Simulation summary

| crystal | space group | case | theory | remark | result | measured |
|---|---|---|---|---|---|---|
| PtGe3Se3Te | P4/mmm | -1% uniaxial strain along [110] | BLYP | doubtful | density of states within about 0.2 eV of the Fermi energy 0.224 states/eV per atom | - |
| RuPtPdNi | Pmmm, orthorhombic | - | PET-OMat-S (machine-learned potential) | - | VRH shear modulus G 88.61 GPa; E_VRH 234.2 GPa; isotropic Poisson ratio (VRH) 0.322; polycrystalline longitudinal elastic wave velocity vl 4.950 km s⁻¹; polycrystalline transverse sound velocity 2.538 km s⁻¹; θD from the mean sound velocity 351.9 K | - |
| BiSBr | - | ultrathin sheet, under an in-plane biaxial strain of -0.75% | PBEsol | - | conduction band minimum below the vacuum level 4.96 eV | - |
| Mg2CdGe3O6 | Cm, monoclinic | - | HSE06@PBE | - | calculated min. direct gap 2.977 eV | - |
| alpha-Ga2O3 | - | under biaxial strain of +1% in the (0001) plane | PBE+D3(BJ) | - | harmonic average of the effective mass of holes over crystal directions 1.483 m0 | - |
| Ba3Mn2O8 | R-3m, rhombohedral | uniaxial [0001] strain of +1% | PBEsol | - | average transverse strain -0.328 % | - |
| Ni2AuSb | Fm-3m, cubic | - | MACE-MPA-0 (machine-learned potential) | - | E_form -0.03 eV atom⁻¹ | - |
| BaMnO3 | P63cm | +0.5% uniaxial strain along [0001] | MACE-MPA-0 (machine-learned potential) | - | V/N 14.7 Å³ per atom | unstrained BaMnO3 (P63cm): volume = 13.46 Å³/atom (diffraction) |
| PtNiSi2 | Pmc21, orthorhombic | [100], [010] shear strain component = +4.5% | PBE | - | calculated bandgap energy 0.00 eV | - |
| FeRhPtAl | Pmmm, orthorhombic | uniaxial [010] strain of +3% | PBEsol | - | longest Pt–neighbour distance in the first coordination sphere 2.862 Å; average transverse strain -1.044 % | - |
| TmZrSb | I4/mmm, tetragonal | under uniaxial strain of +3.6% in the [110] direction, other dimensions fixed | PET-OMat-S (machine-learned potential) | - | energy difference ΔE with respect to the unstrained lattice 13.00 meV/atom; uniaxial stress (tension positive) 4.411 GPa | - |
| WCrO6 | P21, monoclinic | - | PET-OMat-S (machine-learned potential) | - | incompressibility 80 GPa | - |
| La2FeAlO6 | R-3, rhombohedral | under uniaxial strain of +2.4% in the [1-100] direction, other dimensions fixed | PBEsol | doubtful: the cells may be in different spin or electronic states, so their differences needn't come from the stated change | largest local spin magnetic moment μ_spin 3.958 Bohr magnetons; energy difference ΔE with respect to the unstrained lattice 4.986 meV/atom; uniaxial stress (tension positive) 7.128 GPa | - |
| Ba2HgCuO4 | P4/mmm | +2.4% biaxial strain in the (100) plane, other dimensions held | PBEsol | doubtful | energy difference ΔE with respect to the unstrained lattice 9.167 meV/atom | - |
| rock-salt GeS | Fm-3m | - | rVV10 | - | V/N 20.9 Å³ per atom | GeS (Pnma): volume = 20.48 Å³/atom (diffraction) |
| HgAlO2 | R-3m, rhombohedral | external pressure of 2 GPa | PBEsol | - | density of states within about 0.2 eV of the Fermi energy 0.363 states/eV per atom; mean Fermi velocity ⟨vF⟩ 3.717 10⁵ m/s | - |
| CoCu | Pm-3m, cubic | - | LDA | - | density of states within about 0.2 eV of the Fermi energy 0.875 states/eV per atom; mean Fermi velocity ⟨vF⟩ 3.484 10⁵ m/s; spin polarization near the Fermi level -61.72 %; largest local spin magnetic moment μ_spin 1.487 Bohr magnetons | - |
| PtAl2 | I4/mmm, tetragonal | - | PBE | - | E_form -0.72 eV atom⁻¹ | PtAl2 (Fm-3m): formation enthalpy = -252 kJ/mol (quoted from the de Boer and Pretorius compilations) |
| fluorite CeO2 | - | (111) biaxial strain, ε∥ = +1.5%, ε⊥ = 0 | PBEsol | - | calculated min. direct gap 1.961 eV | unstrained CeO2 (cubic fluorite, Fm-3m): smallest direct gap = 3.27 eV (powder, UV-vis absorption) |
| MnVP2 | P-3m1, trigonal | - | r2SCAN | - | magnetization M 0.43 Bohr magnetons per atom | - |
| V3Al | Pm-3n, cubic | - | PBEsol | - | crystal density 5.565 g/cm³; average distance from each atom to its closest neighbor 2.446 Å; cell parameter a 4.752 Å; average of the 14 shortest interatomic distances from the V site 2.761 Å | a = 4.83 Å (X-ray powder diffraction) |
| NbWHf2O8 | Cm, monoclinic | - | PET-OMat-S (machine-learned potential) | doubtful: it relaxed to a cell whose proportions differ from the given one's by over 8%; without LO-TO splitting | maximum zone-center phonon frequency (no LO-TO splitting) 755 cm-1 | - |
| Ga3NPAs | Cm, monoclinic | under biaxial strain of -2% in the (001) plane | PBEsol | - | longest Ga–neighbour distance in the first coordination sphere 2.404 Å; lattice strain perpendicular to the (001) planes 1.694 % | - |
| Y2AlN3 | C2/m, monoclinic | - | r2SCAN | - | harmonic average of the effective mass of holes over crystal directions 0.376 m0 | - |